Calculated properties

Boltzmann equation in r2SCAN predicts that Cu2BeGeSe4 (I-42m) (remark: without scattering by electrons) has a κ_L,max/κ_L,min at 300 K (r2SCAN, BTE) of 1.25, a worst-direction phonon thermal conductivity k_ph at 300 K (Boltzmann transport, r2SCAN) of 7.19 W m⁻¹ K⁻¹ and a κ_l,avg (300 K, phonon BTE, r2SCAN) of 8.40 W m⁻¹ K⁻¹.

r2SCAN+rVV10 predicts that the (100) surface of orthorhombic LaTiO3 (Pnma) has an E_surf of 1.45 J/m^2.

DFT-PBEsol gives LuAsO4 (I41/amd) (temperature: 300) a largest principal value of the PBEsol BTE lattice thermal conductivity tensor at 300 K of 11.13 W m⁻¹ K⁻¹, a directionally averaged isotopically pure lattice thermal conductivity κ_lat at 300 K from the Boltzmann transport equation with the PBEsol functional of 9.52 W m⁻¹ K⁻¹, a four-phonon scattering fraction for heat-carrying phonons at 300 K (BTE, PBEsol) of 5.1 %, a mean free path at which the normalised cumulative κ_ph reaches 0.5 at 300 K in PBEsol BTE calculations of 45.4 nm, a lattice thermal conductivity along the a axis at 300 K from the Boltzmann transport equation with the PBEsol functional of 8.70 W m⁻¹ K⁻¹ and a lattice thermal conductivity along the b axis at 300 K from the Boltzmann transport equation with PBEsol of 8.70 W m⁻¹ K⁻¹.

DFT (r2SCAN) gives Au5Ir2Ba12 (C2/m) a G of 9 GPa and an E-modulus of 23 GPa.

G₀W₀@r2SCAN predicts that Ge4SbTe5 (Immm) has a G0W0/r2SCAN relative band narrowing at E_F of -4 %, a width of the occupied bands in r²SCAN-based single-shot GW of 10.28 eV and a Fermi-level renormalisation factor Z from single-shot GW on r²SCAN of 0.744.

DFT (r2SCAN) gives YWB4 (Pbam) a TD-DFT optical penetration depth δ_p at λ = 30.4 nm of 19.1 nm, a TD-DFT optical penetration depth δ_p at λ = 58.4 nm of 10.7 nm, a TDDFT reflectance at 30.4 nm of 1.32 % and a TDDFT reflectance at 58.4 nm of 18.91 %.

hybrid DFT (HSE06) gives spinel In5CuS8 a computed smallest direct band-gap energy E_g,dir of 1.16 eV. Experimentally, In5CuS8 (alloy, Fd-3m) has a smallest direct gap of 1.62 eV (300 K, photoresponse edge of a surface barrier).

r2SCAN+rVV10 predicts that Sm4O4Se3 (Amm2) (remark: 4f levels left out) has a computed E_g of 1.66 eV. Experiment gives it a band gap of 1.9 eV (diffuse reflectance).

DFT (r2SCAN) gives Nb3Se2 (I4/mmm) a net spin moment of 0.00 μB per atom.

DFT (r2SCAN) predicts that Mg3BN3 (P63cm) has a volume per atom of 12.4 Å³ per atom. In the lab, Mg3BN3 (P63/mmc) shows a volume of 12.46 Å³/atom (diffraction).

DFT (r2SCAN) predicts that Y2CS (P63/mmc) has a net spin moment of 0.00 μB per atom.

DFT (r2SCAN) gives Pd3Np (Pm-3m) a ρ of 13.15 g/cm^3, an energy above the convex hull of competing phases of 9 meV per atom, an E_coh per atom of 4.89 eV atom⁻¹ and a density of states at the Fermi energy of 0.41 per eV per atom.

r2SCANh gives Al2Ca3Ge3O12 garnet a computed smallest direct band-gap energy E_g,dir of 5.53 eV, a ρ of 4.39 g/cm^3 and an energy above the convex hull of competing phases of -53 meV per atom. Measurements on it find an optical gap of 6.0 eV (garnet, approximate, absorption edge near 210 nm, diffuse reflectance) and a density of 4.37 g/cm³ (garnet, powder, buoyancy in n-octane).

DFT (r2SCAN) gives Ta2TiC2 (C2/c) a ΔE_f of -0.73 eV atom⁻¹.

DFT (r2SCAN) predicts that RuTe2 (C2/m) (nonmagnetic calculation) has a computed smallest direct band-gap energy E_g,dir of 0.37 eV.

DFT (r2SCAN) predicts that an In5CdTm2(031) slab (Pbam) has an E_surf of 0.90 J/m^2.

DFT (r2SCAN) predicts that the (11-20) surface of CaZnTeS (P3m1) has an ionization potential (IP) of 5.10 eV.

r2SCAN's bands fitted to HSE06's (with spin-orbit coupling) gives Cs3NaS2 (P21/m) (temperature: 600, bands: hse06, carriers: electrons, doping: 19) a HSE06+SOC band gap of the bands used of 3.43 eV.

the Bethe-Salpeter equation (on r2SCAN's bands) gives TlCsSiS3 (C2/m) (gap: HSE06) a BSE binding energy of the lowest singlet exciton of 0.654 eV, a splitting between the lowest singlet and the lowest bright exciton of 198 meV, an energy difference ΔE between the first non-dark singlet state and the lowest singlet state of 0.000 meV, a total oscillator strength per unit volume of the lowest-energy bright exciton of 0.94 per nm³, a polarization-maximized oscillator strength of the lowest bright excitonic transition of 2.8 per nm³ and an exciton singlet–triplet splitting of 185.3 meV.

DFT (r2SCAN) predicts that a MnN(331) slab (F-43m) has an E_surf of 1.32 J/m^2.

PBEsol, with HSE06's band energies predicts that AgBaSeF (P4/nmm) has a percentage of n-type resistivity due to acoustic-phonon scattering, rounded to the nearest 5% of 0.00 %, an electron transport lifetime τ_tr of 13 fs, an electron mobility along the highest-mobility axis (full matrix elements) of 70 cm² V⁻¹ s⁻¹, an abs(S) at n_e = 10¹⁸ cm⁻³ (same model) of 330 μV/K, a m*_DOS (electrons, HSE06 bands) of 0.33 m_0 and an electron mobility perpendicular to the c axis in a tetragonal, trigonal or hexagonal crystal of 70 cm² V⁻¹ s⁻¹.

DFT (r2SCAN) gives the (101) surface of sigma-Ta2Al (P42/mnm) an E_surf of 2.58 J/m^2.

DFT (r2SCAN) gives AuTc5Zr6 (P-3m1) a ρ of 9.52 g/cm^3, an energy above the convex hull of competing phases of 21 meV per atom, an E_coh per atom of 6.20 eV atom⁻¹ and a density of states at the Fermi energy of 0.55 per eV per atom.

hybrid DFT (HSE06) gives Cu2ZnGeTe2S2 (C2) a computed smallest direct band-gap energy E_g,dir of 1.06 eV.